Calculated properties

## monoclinic MgPb2SnTe4 in P2/m, No. 10, Au_Pb defect (site 1 of 2), 1-in-8 replacement
r2SCAN+rVV10 results
computed largest gap near EF: 0.237 eV
computed gap between the highest occupied and lowest unoccupied levels: 0.000 eV

## Ag2ZnSiO4 in Pc, Ga substituting for Zn, 1 in 4
DFT (r2SCAN) results
computed largest gap near EF: 0.983 eV
computed gap between the highest occupied and lowest unoccupied levels: 0.000 eV

## wolframite-type GaTaO4
r2SCAN50 results
computed largest gap near EF: 8.644 eV
computed gap between the highest occupied and lowest unoccupied levels: 8.644 eV
experiment: band gap = 4.61 eV (powder, diffuse reflectance)

## scheelite-type BaMoO4 in I41/a
r2SCANh results
computed largest gap near EF: 5.311 eV
computed gap between the highest occupied and lowest unoccupied levels: 5.311 eV
experiment: optical gap = 4.3 eV (scheelite, powder, solid-state synthesis at 900 C, crystallite size 154 nm, UV-Vis absorption)

## monoclinic ScTl2BiSe4 in P2/m, No. 10, neutral Vac_Tl defect (site 2 of 2), supercell of 32 atoms
hybrid DFT (HSE06) results
computed largest gap near EF: 1.234 eV
computed gap between the highest occupied and lowest unoccupied levels: 0.000 eV

## cubic CsK2Sb
hybrid DFT (HSE06) results
computed largest gap near EF: 1.571 eV
computed gap between the highest occupied and lowest unoccupied levels: 1.571 eV
experiment: band gap = 1.0 eV (cubic, AlCu2Mn type, p-type)

## monoclinic K2TiS3 in C2/c, No. 15, neutral Vac_S defect (3-fold site), supercell of 24 atoms
B3PW91 results
computed largest gap near EF: 2.029 eV
computed gap between the highest occupied and lowest unoccupied levels: 1.129 eV

## orthorhombic BaAg2Te2 in Pnma, No. 62
sX-LDA results
computed largest gap near EF: 1.298 eV
computed gap between the highest occupied and lowest unoccupied levels: 1.298 eV